Crystal; Space group; observed; Functional; Result
ordered K2Se0.5S0.5; P4/mmm, #123; -; hybrid DFT (HSE06); formation energy -1.2 eV atom⁻¹
Mg9W12(OH)2S24I4Cl12; P3, #143; -; DFT (r2SCAN); volume per atom 23 Å³ per atom
Ba5Ge3; P4/ncc, #130; -; DFT (r2SCAN); incompressibility 25 GPa
Ca2Ta2O7; Fd-3m, #227; volume 12.67 Å³/atom (diffraction); r2SCAN, at 300 K with vibrations; V(300 K) from r2SCAN with phonon contributions 13.03 Å³ per atom